{"formula": "cobalt trifluoride (CoF3)", "sg": "C2/c", "case": "transition: Néel", "xc": "HSE06 fit to orders, Monte Carlo", "Néel temperature from HSE06 energy mapping [K]": 324, "measured": "CoF3 (R-3c): Néel temperature = 460 K"}
{"formula": "MnO2", "sg": "I4/m", "case": "transition: Néel", "xc": "HSE06 fit to orders, Monte Carlo", "remark": "from a model that lacks a coupling along its rows", "Néel temperature from HSE06 energy mapping [K]": 68, "measured": "Néel temperature = 24.5 K (α, bulk)"}
{"formula": "BaCoO2", "sg": "P3121", "case": "transition: Néel", "xc": "HSE06 fit to orders, Monte Carlo", "Néel temperature from HSE06 energy mapping [K]": 167, "measured": "Néel temperature = 335 K (by magnetic susceptibility, on a powder)"}
{"formula": "Li2CrO3", "sg": "C2/c", "case": "transition: Néel", "xc": "HSE06 fit to orders, Monte Carlo", "Néel temperature from HSE06 energy mapping [K]": 31}